DFT results

| Crystal | Symmetry | observed | Theory | Remark | V/N [Å³/atom] |
|---|---|---|---|---|---|
| monoclinic CoNi3Si4 | Pm, monoclinic | - | GFN1-xTB (tight binding) | - | 13 |
| orthorhombic ordered Ge0.5Si0.5O2 | C2221, orthorhombic | - | DFT (LDA) | - | 13 |
| CaMn2Pb2 | I4/mmm | - | DFT (PBE) | not the ground state | 25 |
| hexagonal In | P6/mmm, hexagonal | In (I4/mmm): volume 25.49 Å³/atom (diffraction) | MACE-MPA-0 (machine-learned potential) | - | 28 |
| Ag5NiSn2 | Pmmn | - | PET-OMat-S (machine-learned potential) | - | 18 |
| tetragonal TiAl | P4/nmm, tetragonal | - | DFT (r2SCAN) | - | 16 |
| trigonal GeTa2C2Sn | P3m1, trigonal | - | MACE-MPA-0 (machine-learned potential) | - | 17 |
| orthorhombic Pd4Pt2Si3 | Amm2, orthorhombic | - | PET-OMat-S (machine-learned potential) | - | 15 |